Simulation summary

Mg2ZnO3 (Cc) by DFT-PBEsol (remark: without LO-TO splitting) -> ω_max(Γ) 540 cm-1
L12-ordered Ni3Co, +2.4% biaxial strain in the (001) plane by DFT-PBEsol -> atomic volume 10.6 Å3/atom
InGa5As6 (P-4m2) by DFT-HSE06 -> theoretical E_g 1.10 eV
ringwoodite (Mg2SiO4), +1% biaxial strain in the (110) plane by DFT-PBEsol -> E_strain 2.232 meV per atom, average of the two in-plane principal stresses (tension taken as positive) 3.749 GPa
SnPb3SSe3 (R3m) by DFT-HSE06 -> theoretical E_g 0.35 eV
Na4BaP2 (R-3m) by DFT-PBEsol (remark: without LO-TO splitting) -> ω_max(Γ) 245 cm-1
layered LiNbO2, -3% uniaxial strain along [11-20], other dimensions held by r2SCAN+D3(BJ)-ATM -> softest optical mode frequency at q = 0 (negative if unstable) 76.78 cm-1, mean electronic dielectric constant ε_∞ 8.155, n_avg (long-wavelength limit, mean over directions) 2.856
InAl3Sb4 (Amm2) by HISS -> theoretical minimum vertical band gap 1.703 eV
Ca3Cd2Se4Te (Cm) by DFT-r2SCAN -> mean Ca–neighbor distance (6 nearest neighbors) 2.995 Å, mean Cd–neighbor distance (6 nearest neighbors) 2.968 Å
MgAu2Zn (P4/mmm) by DFT-HSE06 (remark: doubtful) -> mean Fermi speed 15.22 10⁵ m/s
Sn2Si2CGe3 (Amm2) by mBEEF (remark: doubtful: it includes the strain energy of another functional's geometry) -> formation energy 0.40 eV atom⁻¹
Nb3Mo2WRu3Ni3 (P-1) by DFT-PBEsol -> bulk modulus 261 GPa
Mg3BN3 (P4/mmm), -1.2% uniaxial strain along [001] by DFT-r2SCAN -> atomic volume 10.6 Å3/atom [experimental value: unstrained Mg3BN3 (P63/mmc): volume 12.46 Å³/atom (diffraction)]
ordered Sn0.125Si0.875 (P3m1), +1.2% biaxial strain in the (0001) plane by MS-B86bl -> atomic volume 22.4 Å3/atom
KPN2 (Fd-3m) by SCAN (remark: doubtful: it includes the strain energy of another functional's geometry) -> formation energy -0.66 eV atom⁻¹
Y2PtTe (R3m) by DFT-PBEsol -> bulk modulus 74 GPa
HfSnS4 (P3m1), -1.5% biaxial strain in the (0001) plane by PBEsol on HSE06 bands with spin–orbit coupling (remark: doubtful) -> mobility of holes along the normal to the strained plane at T = 300 K 0.220 cm² V⁻¹ s⁻¹
Pd2AuAgSn (P3m1), on the lattice of Pd2AuInSn by DFT-HSE06 -> theoretical E_g 0.00 eV
MgTiNi4 (F-43m), on the lattice of MgHfNi4 by DFT-r2SCAN -> mean distance to the closest neighbouring atom 2.531 Å, average of the 16 shortest interatomic distances from the Ti site 2.841 Å
BaGaN (P4/nmm) by DFT-r2SCAN -> atomic volume 22.0 Å3/atom
chalcopyrite AgAlS2 (I-42d), at 1 GPa by OFR2 -> atomic volume 20.5 Å3/atom [experimental value: AgAlS2 (I-42d) at ambient pressure: volume 20.80 Å³/atom (diffraction)]
Co2HfSi2 (I4/mmm), -0.75% biaxial strain in the (100) plane by optB88-vdW -> atomic volume 13.2 Å3/atom
Sr2CuZn (R3m), +3.6% uniaxial strain along [11-20] by PET-MAD-S 1.6 (machine-learned potential) -> atomic volume 33.5 Å3/atom
Ag2PbBr4 (C2/m), +1.5% biaxial strain in the (010) plane by DFT-r2SCAN (remark: doubtful: it relaxed to a cell whose proportions differ from the given one's by over 8%) -> atomic volume 32.1 Å3/atom